DFT results

compound  space group  system  functional  remark  result  measured
tetragonal Ag6GeSO8  I4_1/amd, No. 141  W at the Ag position (5-fold site), on 1 of 12 sublattice sites  GGA-PBEsol  doubtful: the moment doesn't fit the electron count, so bands are partly filled on this k-mesh  net spin moment of the cell 1.148 μB; largest spin moment on one atom 0.315 μB  -
hexagonal CoCuSn2  P-6m2, No. 187  -  LDA  -  density of states within about 0.2 eV of the Fermi level 0.744 states/eV per atom  -
trigonal Zr3NbAl2C2  P3m1, No. 156  -  GGA-PBEsol  -  density of states within about 0.2 eV of the Fermi level 0.378 states/eV per atom; shear modulus (Hill average) 99.63 GPa; Young's modulus (Hill average) 242.8 GPa; elastic constant C11 276.5 GPa; elastic constant C12 70.82 GPa; elastic constant C13 88.98 GPa  -
Y3Rh2  R-3  neutral N interstitial, 30-atom cell, from the pure elements  r²SCAN  -  formation energy -3.06 eV  -
trigonal Ba3Cu4P4  P-3m1, No. 164  neutral vacancy on the P sublattice (4-fold site), 33 atoms per supercell  r²SCAN  -  mean outward shift of the defect site's first shell of neighbours 0.614 Å; largest shift of a host atom 0.720 Å  -
orthorhombic Na4TlI5  Immm, No. 71  -  GGA-PBEsol  -  lowest optical phonon at the zone centre (negative if imaginary) 24.04 cm⁻¹  -
PbPo  Fm-3m  (110) surface, 11.6 Å film  r²SCAN  -  surface energy 0.37 J/m2  -
monoclinic Zr10AlSnSb4  C2, No. 5  neutral Zr antisite on the Sb site, 32 atoms per supercell  r²SCAN+SOC  -  density of states within about 0.4 eV of the Fermi level 0.731 states/eV per atom  -
rhombohedral perovskite potassium niobate  -  Ta at the K position, on 1 of 7 sublattice sites  r²SCAN  doubtful: differences from other cells or methods may come from unequal k-meshes, smearings or other settings  largest spin moment on one atom 0.353 μB  -
triclinic SbPbF7  P-1, No. 2  -  HSE06  -  calculated widest gap near the Fermi level 5.515 eV; calculated gap between filled and empty levels 5.515 eV  -
LiNi2Si  Fm-3m  (110) surface, 9.7 Å film  optB86b-vdW  doubtful: it includes the strain energy of another functional's geometry  surface energy 1.53 J/m2  -
tetragonal MgPdAu6  I4/mmm, No. 139  -  GGA-PBEsol  without LO-TO splitting  highest zone-center phonon 258 cm-1  -
monoclinic lanthanum dititanate  C2/m, No. 12  -  r²SCAN+rVV10  -  calculated smallest direct gap 4.576 eV  La2Ti2O7 (P21): optical gap = 4.05 eV (from a Tauc plot, at an unstated temperature, by diffuse reflectance, on a powder)
rhombohedral BaPdGe2  R-3m, No. 166  -  GGA-PBEsol  -  volume 23.1 Å³/atom  -
cadmium oxide  -  (10-10)-cut slab, thickness ≈ 13 Å, Te substituted for the outermost O  optB86b-vdW  doubtful  work function 4.34 eV  -
monoclinic BiSbAs2  Pm, No. 6  -  vdW-DF2  -  density of states within about 0.4 eV of the Fermi level 0.138 states/eV per atom  -
monoclinic Ag4Zn  C2/m, No. 12  (110)-oriented surface, 10.2 Å thick  HSEsol  -  calculated band gap 0.00 eV  -
tetragonal Pt3Pd2  I4/mmm, No. 139  (110)-oriented surface, 5.8 Å thick  HSEsol  doubtful: it includes the strain energy of another functional's geometry  surface energy 2.11 J/m2  -
orthorhombic Pd5NiGeSi2  Amm2, No. 38  -  r²SCAN  -  volume 14.0 Å³/atom  -
tetragonal Sc2Rh4Zn2B  I4/mmm, No. 139  -  r²SCAN+rVV10  doubtful: it includes the strain energy of another functional's geometry  formation energy -0.76 eV/atom  -
tetragonal Pb2SSe  P4mm, No. 99  Au at the Pb position (next to 4 S and 2 Se), 25% Au doping  TM  -  calculated widest gap near the Fermi level 0.415 eV; calculated gap between filled and empty levels 0.000 eV  undoped PbS0.5Se0.5 (alloy, Fm-3m): band gap = 0.33 eV (300 K)
hexagonal Ti2Al  P-62m, No. 189  -  HSE06  -  calculated band gap 0.00 eV  -
hexagonal Sc2S  P6_3mc, No. 186  Cl at the S position, on 1 of 8 sublattice sites  r²SCAN+D3(BJ)-ATM  -  substitution energy 1.37 eV  -
orthorhombic Mg4TeS3  Amm2, No. 38  -  SOGGA  -  electron effective mass 0.25 m_e  -